DFT results

With PBEsol, we obtain for B1 yttrium nitride a cell volume per atom of 14 A^3/atom. In experiments on it, the volume is 14.50 Å³/atom (diffraction).

With PBEsol, we obtain for Cd₂Sn₄S₃Se₃ (space group No. 10) a cell volume per atom of 24 A^3/atom.

With PBEsol, we obtain for L12 Pt3Zn (space group Pm-3m) a cell volume per atom of 14 A^3/atom. As measured, it has a volume of 14.75 Å³/atom (diffraction).

With PET-OMat-S (machine-learned potential), we obtain for B2 ruthenium monosilicide a cell volume per atom of 13 A^3/atom.

With PBEsol, we obtain for TaNbN₂ (space group No. 44) a cell volume per atom of 11 A^3/atom.

With PET-MAD-S 1.6+D3(BJ) (machine-learned potential), we obtain for Re₃Se₄Cl (space group No. 2) a cell volume per atom of 22 A^3/atom.

Calculations on Fe₆Co₄NiPt (space group No. 12) with PBE yield a cell volume per atom of 12 A^3/atom.

Calculations on cesium silver antimony chloride double perovskite (space group No. 225) with PET-MAD-S 1.6+D3(BJ) (machine-learned potential) yield a cell volume per atom of 30 A^3/atom. In the lab, it shows a volume of 30.32 Å³/atom (213 K, diffraction).

With PW91, we obtain for Al₃BN₄ (space group No. 215) a cell volume per atom of 9 A^3/atom.

Calculations on rock-salt strontium selenide (space group No. 225) with r2SCAN+D3(BJ) yield a cell volume per atom of 30 A^3/atom. Experimentally, it has a volume of 30.23 Å³/atom (diffraction).

With PET-OMAD-S (machine-learned potential), we obtain for hafnium nitride (space group No. 71) a cell volume per atom of 11 A^3/atom. In the lab, HfN (Fm-3m) shows a volume of 11.53 Å³/atom (diffraction).

Calculations on WMo₂ReSe₈ (space group No. 25) with PBE+D3(BJ) yield a cell volume per atom of 20 A^3/atom.

With PBE+D3(BJ), we obtain for 3R-gallium selenide a cell volume per atom of 24 A^3/atom. Experiment gives GaSe (P63/mmc) a volume of 24.24 Å³/atom (diffraction).

With PBE, we obtain for Cs₂InAlCl₆ (space group No. 225) a cell volume per atom of 32 A^3/atom.

Calculations on Ta₈Co₃Ni (space group No. 89) with PBE yield a cell volume per atom of 16 A^3/atom.

With PET-OMat-S+D3(BJ) (machine-learned potential), we obtain for Hf₃ZrSe₈ (space group No. 12) a cell volume per atom of 24 A^3/atom.

Calculations on La₂OS₂ (space group No. 14) with PBEsol yield a cell volume per atom of 22 A^3/atom.

With r2SCAN, we obtain for CsPbBr₂Cl (space group No. 123) a cell volume per atom of 40 A^3/atom.

Calculations on Zn₅S₃SeTe (space group No. 44) with r2SCAN yield a cell volume per atom of 22 A^3/atom.

Calculations on beta′-AgCd with PBEsol yield a cell volume per atom of 18 A^3/atom. Experimentally, it has a volume of 18.46 Å³/atom (diffraction).

Calculations on hexagonal rhenium diboride (space group No. 194) with PET-OMat-S (machine-learned potential) yield a cell volume per atom of 9 A^3/atom. In experiments on it, the volume is 9.08 Å³/atom (diffraction).

Calculations on hexagonal lanthanum bromide with PBEsol yield a cell volume per atom of 30 A^3/atom. When LaBr3 (P63/m) is measured, the volume is 30.98 Å³/atom (diffraction).

Calculations on 4H hexagonal silver with PBEsol yield a cell volume per atom of 17 A^3/atom. Experimentally, Ag (P63/mmc) has a volume of 18.04 Å³/atom (diffraction).

Calculations on Bi₂Sb₂SeTe₅ (space group No. 1) with PBEsol+D3(BJ) yield a cell volume per atom of 31 A^3/atom.

Calculations on GaAlSbP (space group No. 8) with PET-OMAD-S (machine-learned potential) yield a cell volume per atom of 24 A^3/atom.

With PET-OMat-S (machine-learned potential), we obtain for IrPt₃ (space group No. 221) a cell volume per atom of 15 A^3/atom.

With PET-OMAD-S (machine-learned potential), we obtain for CaCu₄Pt (space group No. 187) a cell volume per atom of 15 A^3/atom.

Calculations on Y3Sc2InN6 (space group Cm) with MACE-MPA-0 (machine-learned potential) yield a cell volume per atom of 13 A^3/atom.

With rev-vdW-DF2, we obtain for 2H graphite (carbon) a cell volume per atom of 9 A^3/atom. In experiments on it, the volume is 8.82 Å³/atom (diffraction).

With PBE, we obtain for SnGeSeTe (space group R3m) a cell volume per atom of 28 A^3/atom.

With r2SCAN, we obtain for Ba2PdO3 (space group Immm) a cell volume per atom of 18 A^3/atom. Experiment gives it a volume of 17.39 Å³/atom (diffraction).

Calculations on Zn5S4Se (space group R3m) with Stillinger-Weber (force field) yield a cell volume per atom of 20 A^3/atom.